Ca3NP (Pm-3m) by PBE+D3 -> lowest optical-branch frequency at the BZ center (negative for an imaginary mode) 95.89 1/cm
CdZn4Te5 (I-4m2) by PBE -> V/N 30.8 A^3/atom
PdCo (P-6m2) by PBEsol -> density of states N(E) averaged over approximately E_F ± 0.2 eV 1.076 states/eV per atom, average Fermi velocity 3.192 10⁵ m/s, spin polarisation near the Fermi level -74.62 %, highest spin magnetic moment among all atomic sites 1.951 Bohr magnetons; vs measured: Co0.5Pd0.5 (alloy, Fm-3m): ordered moment 1.97 μB (for Co, magnetic diffuse neutron scattering)
Gd2AuSn4 (P-4m2), +2.4% uniaxial strain along [100] by PBE -> total magnetic moment per atom 2.00 μB per atom
MgZnSi2N4 (Pc), +5.4% shear strain between [010] and [001] by PET-MAD-S 1.6 (machine-learned potential) -> total energy per atom referenced to zero strain 11.04 meV atom⁻¹, shear component of the stress tensor 6.276 GPa
ZrTa2Ge3 (P-3m1) by MACE-MPA-0 (machine-learned potential) -> incompressibility 137 GPa
ScHg2SbO6 (Fm-3m), at the lattice parameters of ScCd2SbO6 by r²SCAN (remark: doubtful) -> density of states N(E) averaged over approximately E_F ± 0.2 eV 0.139 states/eV per atom
NaMgVO4 (Cmcm) by PBE+U -> total magnetic moment per atom 0.00 μB per atom
SnGeSeTe (Amm2), (001)-plane biaxial strain: -1.5% by PBEsol -> V/N 25.4 A^3/atom
SnSi3O8 (Fmm2) by WC -> average electron effective mass 2.13 m₀
HfSi3O8 (P2/m), at the lattice parameters of GeSi3O8 by PBE0@PBE -> calculated energy gap 4.35 eV
NiCO3 (R-3c) by PBE -> highest spin magnetic moment among all atomic sites 1.628 Bohr magnetons; vs measured: ordered moment 1.9 μB (for Ni, at 4.5 K, by neutron diffraction, on a powder)
B6P (R-3m) by RPBE+D3 -> V/N 8.8 A^3/atom
Ge3Si3N8 (P-6) by PBE (remark: doubtful) -> orientationally averaged effective hole mass (harmonic average) 8.889 m₀
Li2CoTiO4 (C2/m) by rigid-ion Morse (force field) -> V/N 9.3 A^3/atom
Ga2NP (P3m1) by PET-OMat-S (machine-learned potential) -> V/N 16.1 A^3/atom